DFT results

crystal & space group & case & method & remark & CBM depth below vacuum [eV] & measured \\
\hline
B1 magnesium sulphide & - & (110) surface, 20.1 Å thick layer & HSE06@PBE & - & 2.94 & - \\
GeSi$_{2}$ & Imm2 & (010) surface, 17.7 Å thick hydrogen-passivated film & HSE06@PBE & - & 3.49 & - \\
ZnHgSSe & P3m1 & (11$\bar{2}$0) surface, 6.1 Å thick layer & r2SCAN+D4 & - & 4.05 & - \\
GaSb (gallium(III) antimonide) & - & (110) surface, 8.6 Å thick layer & LAK & - & 3.86 & electron affinity 4.06 eV (single crystal, (110) face, photoelectric threshold minus gap) \\
Al$_{2}$O$_{3}$ (aluminium oxide) & - & (100) surface slab, around 12 Å in thickness & DFT-PBEsol & - & 2.58 & - \\
CdZn2Te3 & I-4m2 & (100) surface, 8.8 Å film & DFT-PBEsol & - & 3.56 & - \\
WS$_{2}$ (tungsten disulphide) & P6$_{3}$/mmc & atomically thin sheet, 3 layers thick & rev-vdW-DF2 & - & 4.15 & WS2 (R3m): electron affinity 3.62 eV (film, 1 layer, inverse photoemission with UPS) \\
InSe & R3m & sheet, 1 layer & PBEsol+D3(BJ) & - & 4.19 & InSe (layered, R3m): electron affinity 4.45 eV (few layers) \\
AlSb (aluminium antimonide) & - & (110) surface slab, around 13 Å in thickness & r2SCAN+rVV10 & - & 4.26 & - \\
BiSbTe3 & R3m & sheet, 3 layers & revPBE+D3(BJ) & doubtful & 4.34 & - \\
ZnAlInO$_{4}$ & R3m & (11$\bar{2}$0) surface, 4.9 Å thick layer & DFT-PBE & - & 4.46 & - \\
AlScN$_{2}$ & R$\bar{3}$m & (10$\bar{1}$0) surface, 4.4 Å thick layer & RPBE & - & 3.07 & - \\
AlIn$_{4}$P$_{3}$As$_{2}$ & R3m & (11$\bar{2}$0) surface, 8.2 Å thick layer & DFT-PBE & - & 3.77 & - \\
AlGaInAs$_{3}$ & P3m1 & (11$\bar{2}$0) surface, 8.3 Å thick layer & HSE06@PBE & - & 3.70 & - \\
CuAgBr$_{2}$ & R3m & (11$\bar{2}$0) surface, 4.2 Å thick layer & DFT-PBE & - & 3.71 & - \\
Sc2InN3 & I4/mmm & (110) surface, 9.2 Å film & DFT-PBE & - & 3.02 & - \\
LiBSe$_{2}$ & P3m1 & (11$\bar{2}$0) surface, 7.0 Å thick layer & DFT (LDA) & - & 3.68 & - \\
Rb$_{2}$SiF$_{6}$ (rubidium fluosilicate) & Fm$\bar{3}$m & (110) surface, 12.2 Å thick layer & DFT-PBE & - & 1.52 & - \\
TiZrSr$_{2}$O$_{6}$ & I4/m & (100) surface, 5.7 Å thick layer & DFT-r2SCAN & - & 1.60 & - \\
Ga$_{2}$InSe$_{2}$S & - & atomically thin sheet & HSE06@PBE & - & 3.72 & - \\
Sn$_{2}$SSe$_{3}$ & C2/m & atomically thin sheet, 2 layers thick & PBE+D3(BJ) & - & 5.27 & - \\
WMoSe4 & Pmmn & sheet, 2 layers & DFT (LDA) & - & 4.23 & - \\
Bi$_{2}$AsSb$_{3}$Se$_{4}$Te$_{5}$ & - & atomically thin sheet & DFT (LDA) & doubtful & 4.66 & - \\
ilmenite-type lithium metaarsenate & R$\bar{3}$ & (11$\bar{2}$0) surface, 9.6 Å thick layer & revPBE+D3(BJ) & - & 4.52 & - \\
In2SeS & Pmn21 & (100) surface, 8.2 Å film & DFT-PBE & - & 4.39 & - \\
Ge3Si & R3m & (11-20) surface, 11.8 Å film, hydrogen-capped & DFT (LDA) & - & 3.66 & - \\
r-BN & R3m & sheet, 1 layer & DFT-HSE06 & - & 1.00 & BN (cubic, F-43m): electron affinity -0.3 eV \\
PtS (platinum monosulfide) & P4$_{2}$/mmc & (101) surface, 18.1 Å thick layer & DFT-r2SCAN & - & 4.95 & - \\
Bi$_{2}$SrO$_{4}$ & - & atomically thin sheet & HSEsol & - & 1.79 & - \\
karrooite (magnesium dititanate) & - & (001) surface, 5.1 Å thick layer & DFT (LDA) & - & 3.79 & - \\
ZnSrNF & P4/nmm & (100) surface, 7.3 Å thick layer & DFT-r2SCAN & - & 3.31 & - \\
PtSnS$_{2}$Se$_{2}$ & C2/m & atomically thin sheet, 2 layers thick & DFT (LDA) & - & 5.05 & - \\